Au$_{2}$AgCuIn$_{2}$ (space group P$\bar{4}$m2) by SevenNet-l3i5 (machine-learned potential) -> atomic volume 21.8 Å³/atom
TiMoSi$_{3}$C$_{5}$ (space group P3m1), +1% equibiaxial strain in (0001) by vdW-DF3-opt2 -> atomic volume 11.6 Å³/atom
HfTi$_{3}$CN$_{3}$ (space group Pm$\bar{3}$m) by r2SCAN-L -> atomic volume 10.3 Å³/atom
AgAlP$_{2}$Se$_{5}$S (space group P1) by r2SCAN+D3(BJ)-ATM+SOC -> atomic volume 23.1 Å³/atom
CaAgIn$_{2}$ (space group R3m) by r²SCAN -> atomic volume 26.4 Å³/atom
TaNbAs$_{4}$ (space group Cm), uniaxial [001] strain of +3% by GAM -> atomic volume 18.3 Å³/atom
K$_{3}$TaSeTe$_{3}$ (space group R3m) by HSE06 -> atomic volume 38.8 Å³/atom
Rh$_{3}$In (space group I4/mmm) by PET-OMAD-S (machine-learned potential) -> atomic volume 14.8 Å³/atom
CaZnAl (space group C2/m) by PBEsol -> atomic volume 21.0 Å³/atom
TiTaNiAu (space group P4mm) by LDA -> atomic volume 14.7 Å³/atom
Ba$_{2}$Cl$_{5}$ (space group Ibam) by r²SCAN -> atomic volume 28.3 Å³/atom
Ca₂PtNiN (space group P4/mmm) by MACE-MPA-0 (machine-learned potential) -> atomic volume 17.7 Å³/atom
BaS$_{2}$O$_{6}$ (space group R3) by HSE06+D3(BJ) -> atomic volume 19.4 Å³/atom
Ge$_{3}$S$_{5}$Se (space group R3) by rVV10 -> atomic volume 21.0 Å³/atom
orthorhombic tridymite (SiO2) (space group C2221), +1.6% uniaxial strain along [100] by Tersoff (force field) -> atomic volume 15.9 Å³/atom [experimental value: unstrained SiO2 (C2221): volume 15.08 Å³/atom (diffraction)]
W$_{3}$TiC$_{2}$Si$_{2}$ (space group P3m1) by PBEsol -> atomic volume 12.6 Å³/atom
MgCd (space group P4/mmm) by AM05 -> atomic volume 20.8 Å³/atom [experimental value: MgCd (Pmma): volume 21.31 Å³/atom (diffraction)]
FrRbAg$_{2}$Te$_{2}$ (space group P$\bar{3}$m1), at 4.5 gigapascals by r²SCAN -> atomic volume 31.9 Å³/atom
Pb$_{2}$Si$_{3}$Ge$_{5}$ (space group R3m) by PET-OMat-S (machine-learned potential) -> atomic volume 26.1 Å³/atom
LaAgAuSi$_{2}$ (space group F222) by r²SCAN -> atomic volume 19.6 Å³/atom
RbGaCl$_{3}$ (space group C2/m) by PBEsol -> atomic volume 31.9 Å³/atom
beta-CuCNS (space group R3m) by r2SCAN-L -> atomic volume 17.1 Å³/atom [experimental value: CuCNS (Pbca): volume 16.53 Å³/atom (diffraction)]
CsCl-type PdAl by vdW-DF3-opt2 -> atomic volume 14.3 Å³/atom
CoPt (space group Pmma) by r2SCAN+rVV10 (remark: not the ground state) -> atomic volume 13.3 Å³/atom [experimental value: CoPt (P4/mmm): volume 13.34 Å³/atom (diffraction)]